Formula, Space group, Case, Method, Remark, Result, experiment
ScVSn2, Pmn21, spins ferromagnetic, DFT-r2SCAN, -, net magnetic moment 0.41 μB/atom, -
Cd3ZnSe4, Cm, -, HSE06@PBE, -, calculated band gap 1.56 eV, -
LaMnO3, R-3, -, DFT-PBEsol, not the ground state, net magnetic moment 0.20 μB/atom, -
CoAgSi2, Pmn2_1, at 1.5 GPa, MACE-MPA-0 (machine-learned potential), -, volume 14.0 Å³/atom, -
TaSiC2, P3m1, -1% biaxial strain in the (10-10) plane, RPBE, -, density of states within about 0.4 eV of the Fermi level 0.310 states/eV per atom, -
MgZnO2, P3m1, -, HSE03, -, calculated band gap 3.08 eV, "Mg0.5Zn0.5O (alloy): band gap 4.5 eV (film, metastable solid solution)"
K2PdC2, P-3m1, +1.2% uniaxial strain along [0001], DFT-HSE06, -, calculated band gap 2.33 eV, "K2PdC2 (P-3m1): optical gap 2.55 eV (at the absorption edge's inflection point, at an unstated temperature, by diffuse reflectance, on a powder)"
Nb4ZrC2N3, P-6m2, -, PET-OMat-S (machine-learned potential), without LO-TO splitting, highest zone-center phonon frequency 618 cm-1, -
Al3Ta3As8, P-6, -, PET-OMat-S (machine-learned potential), -, lowest optical phonon at the zone centre (negative if imaginary) -131.0 cm⁻¹, -
CrReS6, P4/m, at 5 GPa, DFT-PBE, -, volume 18.8 Å³/atom, -
Fe2RuPd2Ni3, Pmm2, -, DFT (LDA), -, density of states within about 0.2 eV of the Fermi level 1.228 states/eV per atom; spin polarisation near the Fermi level -4.92 %; largest spin moment on one atom 3.022 μB, -
W, Im-3m, -, DFT-PBEsol, -, volume 15.5 Å³/atom, "volume 15.85 Å³/atom (298 K, diffraction)"
Mg2CdZn3O6, Pmmm, -0.8% biaxial strain in the (001) plane, PBE0@PBE, -, calculated smallest direct gap 3.809 eV, -
RbPb2I5, I4/mcm, +2.25% biaxial strain in the (110) plane, DFT-PBEsol, -, volume 39.3 Å³/atom, -
SnSiO4, Imm2, at 7.5 GPa, DFT-HSE06, -, calculated smallest direct gap 4.825 eV, -
Hf3Zr, Pmm2, at 0.5 GPa, DFT-PBEsol, -, lattice constant a 3.167 Å; lattice constant b 5.016 Å; lattice constant c 5.473 Å; density 11.97 g/cm³; mean distance to the nearest neighbour 3.100 Å; shortest distance from Hf to its first shell of neighbours 3.098 Å, -
CoFe, P2/c, -, DFT-r2SCAN, -, net magnetic moment 2.28 μB/atom, "CoFe (CsCl type (B2), Pm-3m): saturation moment per atom 2.35 μB (atomically ordered)"
TaNbN2, Amm2, Amm2 order with 42% unlike pairs, PET-OMAD-S (machine-learned potential), -, formation energy -1.36 eV/atom, -
HfTaTi2Si4, Pmmm, -, DFT (LDA), -, density of states within about 0.2 eV of the Fermi level 0.565 states/eV per atom, -
cubic SrTiO3, -, -, GW (G0W0@PBE), -, calculated band gap 3.31 eV, band gap 3.2 eV (cubic perovskite)
rock-salt VC, Fm-3m, -, PET-MAD-S 1.6 (machine-learned potential), -, volume 8.9 Å³/atom, volume 9.14 Å³/atom (diffraction)
PbZnO2, Pmma, on the lattice of SnZnO2, DFT (LDA), -, calculated band gap 0.38 eV, -
CdZn4S5, R3m, "+2.4% biaxial strain in the (0001) plane, other dimensions held", DFT-PBEsol, -, mean distance to the nearest neighbour 2.361 Å; shortest distance from Cd to its first shell of neighbours 2.494 Å; longest distance from Cd to its first shell of neighbours 2.540 Å, -
zircon-type CaCrO4, -, "+1.5% biaxial strain in the (001) plane, other dimensions held", DFT-PBE, -, mean electron effective mass 1.45 m_e, -